formula, symmetry, system, theory, remark, result, experiment
HfZr2O6, P-3m1, -, SevenNet-l3i5 (machine-learned potential), -, V/N 11 Å³/atom, -
trigonal InGa2N3, P3m1, uniaxial strain ε = +2.4% along [1-100], DFT (PBE), -, electron effective mass m* 0.08 m₀, -
cubic ZnTiIr2, Fm-3m, -, DFT (PBE), -, calculated band-gap energy 0.0 eV, -
trigonal Ce2GdO3, P-3m1, -, DFT (PBEsol), -, modulus of rigidity (Hill average) 90.81 GPa; Young's modulus (Voigt–Reuss–Hill average) 229.3 GPa; elastic stiffness c11 272.4 GPa; elastic stiffness c12 87.19 GPa; elastic stiffness c13 120.4 GPa; elastic stiffness c33 246.6 GPa, -
trigonal MgZnO2, P3m1, biaxially strained by -1.5% in the (11-20) plane, PBEsol+D3, -, V/N 12 Å³/atom, -
CrMoO6, -, 2D slab, DFT-LDA, doubtful, ⟨dNN⟩ 1.730 Å, -
trigonal Cs4BiTaCl12, P-3m1, -, PW91, -, directionally averaged hole effective mass (harmonic mean) 2.836 m₀, -
LiGe2N3, Cmc21, on the lattice of LiSi2N3, HSEsol, -, calculated band-gap energy 5.0 eV, "LiGe2N3 (Cmc21): optical gap 3.9 eV (at room temperature, by diffuse reflectance, on a powder)"
HfMoCN, R3m, -, SCAN, -, DOS near EF (about ±0.2 eV) 0.372 states/eV per atom; Fermi velocity averaged over the Fermi surface 5.397 10⁵ m/s, -
rhombohedral InGaSSe, R3m, -, PBE+D3, without LO-TO splitting, top zone-centre optical mode 293 cm^-1, -
rhombohedral HfTiGe2, R-3m, -, DFT (PBEsol), -, V/N 18 Å³/atom, -
orthorhombic RuSe2, Pnnm, -, PET-OMat-S+D3(BJ) (machine-learned potential), -, modulus of rigidity (Hill average) 80.71 GPa; Young's modulus (Voigt–Reuss–Hill average) 203.9 GPa, -
Cd2ZnS2Se, P3m1, +1.5% biaxial strain in the (0001) plane, DFT (PBEsol), -, V/N 24 Å³/atom, -
TlHClF, Ima2, -, DFT (PBEsol), -, electron effective mass m* 0.39 m₀, -
C15 ZrFe2, Fd-3m, -, DFT (PBE), -, DOS near EF (about ±0.2 eV) 0.763 states/eV per atom; spin polarisation near the Fermi level -15.16 %; maximum local spin moment 1.870 Bohr magnetons, "ordered moment 2.11 μB (single crystal, for Fe, 4.2 K, polarized and unpolarized neutron diffraction)"
CoNi2Cu2, R-3m, -, WC, -, magnetization M 0.5 μB per atom, -
wurtzite MgTe, P63mc, uniaxial strain ε = +1% along [1-100], DFT (PBEsol), -, directionally averaged hole effective mass (harmonic mean) 0.443 m₀; strain energy per atom 0.326 meV per atom; uniaxial stress (tension positive) 0.320 GPa, -
trigonal RuCo2Si6, P-3m1, -, rSCAN, -, DOS near EF (about ±0.2 eV) 0.319 states/eV per atom, -
1T-PtS2, -, biaxially strained by -1.2% in the (0001) plane, r2SCAN meta-GGA, -, calculated minimum direct band gap 0.958 eV, -
Tl2ClBr, P4/mmm, -, SevenNet-0 (machine-learned potential), -, formation energy per atom -1.0 eV/atom, -
WSeTe, -, "2D slab, uniaxial strain of +1% parallel to the shortest primitive vector, no Poisson relaxation", DFT (PBE), -, calculated minimum direct band gap 1.375 eV, -
HfNi6Si6, P6/mmm, -, DFT (PBE), -, magnetization M 0.0 μB per atom, -
rhombohedral Li2ZrTeO6, R3, biaxially strained by +0.8% in the (0001) plane, PBE0, -, calculated minimum direct band gap 5.630 eV, -
trigonal Al4In7GaN12, P3m1, -, PET-OMat-S (machine-learned potential), -, lowest optical phonon frequency at Γ (imaginary shown as negative) 76.22 cm^-1, -
3R-GaSe, -, biaxially strained by +1% in the (0001) plane, PET-MAD-S 1.6+D3(BJ) (machine-learned potential), -, lowest optical phonon frequency at Γ (imaginary shown as negative) 57.02 cm^-1, -
monoclinic LaVS4, P2/m, using the LaVSe4 cell parameters, HSE06 hybrid DFT, -, maximum local spin moment 1.733 Bohr magnetons, -
tetragonal LaMn2Si2, I4/mmm, biaxially strained by +1.5% in the (001) plane, revPBE, -, magnetization M 0.7 μB per atom, "LaMn2Si2 (I4/mmm): net moment 0.688 μB/atom (give or take 0.08, the ferromagnetic component of a canted order, at 3 K, by neutron diffraction, on a powder)"
K2PbGeO4, C2, -, r2SCAN meta-GGA, -, ⟨d⟩ from the K site to its 4 NNs 2.772 Å, -
tetragonal SnSiGe2, I-42d, biaxially strained by -3% in the (001) plane, HSE06@PBE, -, calculated band-gap energy 0.8 eV, -
W3Mo5N8, P-3m1, -, PET-OMat-S (machine-learned potential), -, modulus of rigidity (Hill average) 205.5 GPa; Young's modulus (Voigt–Reuss–Hill average) 518.0 GPa; elastic stiffness c11 606.6 GPa; elastic stiffness c12 241.9 GPa; elastic stiffness c13 206.9 GPa; elastic stiffness c33 725.4 GPa, -
tetragonal Ga2AlAs3, I-4m2, -, HSE06@PBE, -, calculated minimum direct band gap 1.638 eV, -
monoclinic RuNiCu4Al6, P2/m, -, SevenNet-0 (machine-learned potential), -, lowest optical phonon frequency at Γ (imaginary shown as negative) -64.33 cm^-1, -